We ran OFR2 on Ir₂MoTi₃ (#65) (+1% biaxial strain in the (001) plane) and found that its theoretical bandgap energy is 0.00 eV.

We ran HSE06 on NiYSi (#194) and found that its theoretical bandgap energy is 0.00 eV.

We ran PBEsol on Mo₂N (dimolybdenum nitride) (#162) (on the lattice of Ta2N) and found that its theoretical bandgap energy is 0.00 eV. Measurements on unstrained Mo2N (phase not stated) find a band gap of 0 eV (a metal, no gap).

We ran HLE17 on ordered Al₀.₅Ga₀.₅Sb (#160) (2 + 2 superlattice) and found that its theoretical bandgap energy is 0.46 eV.

We ran AM05 on CoCr₃Nb₂ (#166) and found that its theoretical bandgap energy is 0.00 eV.

We ran r²SCAN-L on ordered Sc₀.₆Al₀.₄N (#166) (+2% biaxial strain in the (0001) plane) and found that its theoretical bandgap energy is 0.70 eV.

When Ba4SSe3 (P4/mmm) (on the lattice of Sr4SSe3) is calculated with DD-RSH-CAM, the theoretical bandgap energy is 2.98 eV.

When Zn₄AgIrSi₂ (#187) (on the lattice of IrRhZn4Si2) is calculated with HSE06, the theoretical bandgap energy is 0.00 eV.

When Cu₂Ba₃O₅ (#71) is calculated with PBEsol, the theoretical bandgap energy is 0.00 eV.

When ordered Cs₀.₅K₀.₅PO₂ (#5) is calculated with r²SCANh, the theoretical bandgap energy is 3.89 eV.

When BiTeBr (bismuth telluride bromide) (#11) is calculated with vdW-DF3-opt1, the theoretical bandgap energy is 1.15 eV. In experiments on BiTeBr (P3m1), the optical gap is 0.55 eV (E parallel to c).

When Ti₅Mg (#187) is calculated with HSE03, the theoretical bandgap energy is 0.00 eV.

When Ga₂MgSiN₄ (#121) (at 3 GPa) is calculated with DD-r²SCANH, the theoretical bandgap energy is 5.09 eV.

When weberite-type TaLa₃O₇ (+1% uniaxial strain along [100], other dimensions held) is calculated with RS-DDH, the theoretical bandgap energy is 5.60 eV. Experiment gives unstrained TaLa3O7 (orthorhombic weberite, Cmcm) a band gap of 4.6 eV.

We ran r²SCAN on ZnNiRhCa₂ (#44) (at 9 GPa) and found that its theoretical bandgap energy is 0.00 eV.

When MgNb₂O₆ (magnesium metaniobate) (#12) is calculated with WC, the theoretical bandgap energy is 3.89 eV. As measured, MgNb2O6 (Pbcn) has an optical gap of 4.2 eV (single crystal, 15 K, optical absorption edge).

We ran HSE06+D3(BJ) on HfSeS (#156) (3 + 3 superlattice) and found that its theoretical bandgap energy is 1.03 eV.

We ran v2-sregTM on WTaSe₂Te₂ (#156) (+0.5% biaxial strain in the (0001) plane) and found that its theoretical bandgap energy is 0.00 eV.

We ran HSE06 on Bi₂Ba₂O₅ (#46) and found that its theoretical bandgap energy is 2.74 eV.

We ran HSE06 on α-zinc pyrovanadate (#15) and found that its theoretical bandgap energy is 4.04 eV.

When MgZn2N2 (P-3m1) (-1% biaxial strain in the (0001) plane) is calculated with PBEsol, the theoretical bandgap energy is 0.29 eV.

When ordered GaP₀.₂As₀.₄Sb₀.₄ (#44) is calculated with PBEsol, the theoretical bandgap energy is 0.15 eV.

When BiBaK (#216) is calculated with HSE06, the theoretical bandgap energy is 1.24 eV.

When SnPb₂SeTe₂ (#5) is calculated with HSE06, the theoretical bandgap energy is 0.54 eV.